Computed values

Crystal & Symmetry & System & Functional & Remark & Result & experiment \\
\hline
Nb2W2SSe7 & P3m1 & - & PBE & - & density of electronic states g(E) within roughly 0.4 eV on either side of the Fermi level 0.388 states/eV per atom & - \\
Ni2GeSi & No. 26 & - & PET-OMat-S (machine-learned potential) & - & G_Hill 56.06 GPa; Young's modulus E in the Hill approximation 149.3 GPa & - \\
PbSnSi4C5Ge & No. 8 & - & r2SCAN & - & E_form 0.37 eV atom⁻¹ & - \\
(100)-oriented orthorhombic copper germanium selenide surface & - & 6.1 Å film & PBE & - & work function 5.14 eV & - \\
SnSSe & No. 156 & free-standing 2D crystal, 4 layers & PBE+D3 & doubtful & conduction band minimum below the vacuum level 5.81 eV & - \\
hafnium(IV) oxide & - & (001) thin film, about 8 Å thick, with V for the outermost Hf & LDA & - & computed band gap 0.36 eV & - \\
(11-20)-oriented InCuPI surface & No. 160 & 14.5 Å film & PBE & - & conduction band minimum below the vacuum level 3.94 eV & - \\
titanium monosilicide & - & (100) thin film, about 7 Å thick, with V for the outermost Ti & PBEsol & - & mean nearest-neighbour distance 2.533 Å; thickness between the outermost atoms 5.329 Å; substituent–host nearest-neighbor distance in the film 2.454 Å & - \\
Bh CoPt & P-6m2 & (11-20) surface, 6.7 Å film & PBEsol & - & magnetization M 1.16 Bohr magnetons per atom & - \\
SnGeSe2 & No. 11 & - & rVV10 & - & unit-cell edge length a 4.538 Å; b-axis lattice constant 4.102 Å; c-axis lattice parameter 11.64 Å; D_calc 5.355 g/cm^3; mean nearest-neighbour distance 2.684 Å; conventional unit cell angle β 90.78 degrees & - \\
CdO & F-43m & - & r2SCAN & - & cell volume per atom 16.5 Å³ per atom & CdO (Fm-3m): volume 12.94 Å³/atom (diffraction) \\
Cd3Br4Cl2 & P-1 & - & r2SCAN+D4 & doubtful & m_h* (harmonic average over directions) 1.220 m_e & - \\
(001)-oriented stannic selenide surface & No. 227 & 5.5 Å film & r2SCAN & - & E_vac − E_VBM 5.77 eV & - \\
β-AlGaO3 & - & neutral Al-on-Ga antisite (AlGa), 30-atom cell, from the pure elements & SevenNet-l3i5+D3(BJ) (machine-learned potential) & - & formation energy E_f -2.92 eV & - \\
(100)-oriented Ga4Sr surface & No. 139 & 8.8 Å film & PBE+D3(BJ) & doubtful: it includes the strain energy of another functional's geometry & γ_surf 0.90 J/m2 & - \\
SrCa2F6 & I4/mmm & (100) surface, 3.9 Å film & PBE+D3(BJ) & - & conduction band minimum below the vacuum level 1.14 eV & - \\
calcite-type GaBO3 & R-3c & Mg substituting for Ga, 1 in 8 & PBEsol & doubtful & total spin moment per cell 0.980 μB & - \\
zinc thioindate & - & neutral In-site vacancy (VIn) (4-fold site) in a sheet, 28-atom cell, from the pure elements & PET-OMat-S (machine-learned potential) & - & formation energy E_f 3.22 eV & - \\
(11-20)-oriented GaIn2P3 surface & No. 156 & 6.1 Å film & PBEsol & - & conduction band minimum below the vacuum level 4.78 eV & - \\
Ga4Al2As3I3 & No. 8 & - & PBEsol+D3(BJ) & doubtful: it includes the strain energy of another functional's geometry & E_mix (ref. Ga2AsI and Al2AsI, both Cm) -11.33 meV/atom & - \\
epsilon-triiron nitride & - & - & r2SCAN & - & density of electronic states g(E) within roughly 0.4 eV on either side of the Fermi level 0.683 states/eV per atom; spin polarization near E_F -31.23 %; maximum local spin moment 2.511 μB & ordered moment 2 μB (powder, for Fe, SQUID magnetometry) \\
M'-yttrium orthotantalate & - & neutral Li interstitial (Li_i), 24-atom cell, from the pure elements & PET-OMat-S (machine-learned potential) & - & formation energy E_f 0.30 eV & - \\
α-Al2O3 & R-3c & Ti substituting for Al, 1 in 16 & r2SCAN & - & computed maximum gap around the Fermi energy 4.375 eV; computed E_LUMO − E_HOMO 0.000 eV & undoped Al2O3 (R-3c): band gap 9.0 eV \\
InGa3Se3S & P3m1 & - & LDA & - & computed maximum gap around the Fermi energy 0.582 eV; computed E_LUMO − E_HOMO 0.582 eV & - \\